Formula; Symmetry; observed; Method; Calculated band gap [eV]
Sr₂ZnTeO₆; C2/m, monoclinic; band gap 4.14 eV (powder, 298 K, diffuse reflectance); r²SCAN; 2.4
CsK2Sb; Fm-3m; band gap 1.0 eV (cubic, p-type photocathode); r2SCAN+rVV10; 1.7
Ba3Te4O11; P-1; -; HSE; 4.4
Mn₇F₁₆; R3̄, rhombohedral; -; r2SCAN+U; 1.2
RbAlBr₆; P1, triclinic; -; r2SCAN+rVV10; 2.5
Y2BiO2; I4/mmm; band gap 0 eV (a metal, no gap); r²SCAN; 0.0
Au₂Sb₃; R3̄m, rhombohedral; -; HSE; 0.0
RbSr2Nb3O10; P4/mmm; -; HSE; 3.0